Calculations on Na4Sr5Mn2Te9 [I4/mmm] with DFT-r2SCAN yield a total magnetic moment per atom of 0.00 μB/atom.
Calculations on Gd₂OsIn₈ [P4/mmm] with DFT-r2SCAN yield a shear modulus μ of 38.6 GPa and an elastic modulus of 98 GPa.
With DFT-r2SCAN, we obtain for Ag₂CdZn [Fm3̄m] a total magnetic moment per atom of 0.00 μB/atom.
Calculations on Na₂LiAl₂P₃ [C222₁] with DFT-r2SCAN yield a volume per atom of 18.9 Å³ per atom.
Calculations on orthorhombic perovskite CaRuO₃ with DFT-PBE yield a ΔHf of -1.82 eV per atom.
Calculations on Sc₄Sn₃S₁₂ [P2/m] with DFT-r2SCAN yield a ΔHf of -1.33 eV per atom.
With DFT-r2SCAN, we obtain for ThGe₂O₆ [C2/m] a density of 7.06 g/cc, an energy relative to the most stable decomposition products of 60 meV per atom and a crystal binding energy relative to isolated atoms of 5.97 eV per atom.
Experiment gives YTaO4 (M' monoclinic, P2/c) a formation enthalpy of -2067 kJ/mol (powder, 298 K, oxide melt solution calorimetry with literature oxide enthalpies). With DFT-PBE, we obtain for YTaO₄ [I4₁/amd] a ΔHf of -3.16 eV per atom.
With r²SCAN+U+rVV10, we obtain for HgVCl3 [Cmcm] a total magnetic moment per atom of 0.00 μB/atom.
With a learned potential, Reuss's bound at 300 K, on a structure that the potential relaxed and DFT didn't, we obtain for AuScO₂ [R3̄m] a MLIP-predicted bulk modulus (Reuss average) at room temperature of 140.5 GPa.
Calculations on MgZr₃Nb₅ [I4mm] with DFT-r2SCAN yield a ΔHf of 0.04 eV per atom.
Experiment gives Sn (grey, Fd-3m) a formation enthalpy of -2.1 kJ/mol (relative to white Sn). With DFT-r2SCAN, we obtain for Sn [Cmce] a ΔHf of 0.11 eV per atom.